Task: estimate the GFN1-xTB (tight binding) result for ZrTiS4 (space group P-4m2) (at 2 GPa).
Answer: atomic volume 18 Å³ per atom

Q: What does MACE-MPA-0 (machine-learned potential) give for BC2N (space group P2221)?
A: The atomic volume is 6 Å³ per atom.

Task: estimate the DFT-LDA result for Zr5C3Si2 (space group R-3m) (at 6 GPa).
Answer: atomic volume 14 Å³ per atom

Task: estimate the PET-OMat-S (machine-learned potential) result for In6AlP3Sb4 (space group R3m).
Answer: atomic volume 31 Å³ per atom

Q: What does DFT (PBEsol) give for HfNb5N6 (space group P-6m2)?
A: The atomic volume is 11 Å³ per atom.

Task: estimate the DFT (PBE) result for Ti3Co3GeSi2 (space group P-6).
Answer: atomic volume 13 Å³ per atom

Q: What does DFT-LDA give for AgAu2Sn (space group Pmm2) (+1.2% uniaxial strain along [010])?
A: The atomic volume is 18 Å³ per atom.

Q: What does DFT (PBEsol) give for Ta3WC4 (space group R-3m) (-2% uniaxial strain along [0001])?
A: The atomic volume is 11 Å³ per atom.

Task: estimate the DFT (PBEsol) result for ZrMoTi2Si4 (space group Pmmm).
Answer: atomic volume 15 Å³ per atom

Task: estimate the r2SCAN meta-GGA result for LiPd2Sb (space group Fm-3m).
Answer: atomic volume 16 Å³ per atom

Task: estimate the DFT (PBEsol) result for AuIn (space group P3m1).
Answer: atomic volume 22 Å³ per atom

Q: What does DFT (PBEsol) give for Au3InSn (space group P2/m)?
A: The atomic volume is 21 Å³ per atom.

Q: What does optB86b-vdW give for CoTi (space group Pm-3m)?
A: The atomic volume is 13 Å³ per atom.

Task: estimate the DFT (PBEsol) result for CsCl-type CuZr.
Answer: atomic volume 17 Å³ per atom

Task: estimate the BLYP result for Ba2ZrTiO6 (space group P4/mmm) (started as Pmm2).
Answer: atomic volume 15 Å³ per atom

Q: What does DFT (PBE) give for SnGeSi3 (space group R3m) (+2% biaxial strain in the (0001) plane)?
A: The atomic volume is 25 Å³ per atom.

Q: What does MACE-MPA-0 (machine-learned potential) give for Co2NiPt2CuAl6 (space group Pmm2)?
A: The atomic volume is 13 Å³ per atom.

Q: What does MACE-MPA-0 (machine-learned potential) give for V2MoRu (space group Fm-3m) (at 1.5 GPa)?
A: The atomic volume is 14 Å³ per atom.

Q: What does CHGNet 0.3.0 (machine-learned potential) give for NaO4I (space group I41/a) (-1.2% uniaxial strain along [110])?
A: The atomic volume is 14 Å³ per atom.
As measured, unstrained NaO4I (I41/a) has a volume of 14.18 Å³/atom (diffraction).

Task: estimate the DFT (PBEsol) result for SnHf3O8 (space group P3m1) (-1% biaxial strain in the (10-10) plane).
Answer: atomic volume 29 Å³ per atom

Task: estimate the DFT (PBEsol) result for In6Se7 (space group P21/m) (-2% uniaxial strain along [100]).
Answer: atomic volume 25 Å³ per atom
When unstrained In6Se7 (P21) is measured, the volume is 25.55 Å³/atom (diffraction).

Q: What does PET-MAD-S 1.6+D3(BJ) (machine-learned potential) give for Mo4S5Te3 (space group Pm) (+2% uniaxial strain along [010])?
A: The atomic volume is 21 Å³ per atom.

Task: estimate the PET-OMAD-S+D3(BJ) (machine-learned potential) result for ZrPtS4 (space group C2/m).
Answer: atomic volume 19 Å³ per atom

Q: What does DFT (PBEsol) give for sodium iron trifluoride (NaFeF3) (space group Cmcm) (spins ferromagnetic)?
A: The atomic volume is 11 Å³ per atom.
In the lab, NaFeF3 (Cmcm) shows a volume of 11.95 Å³/atom (300 K, diffraction).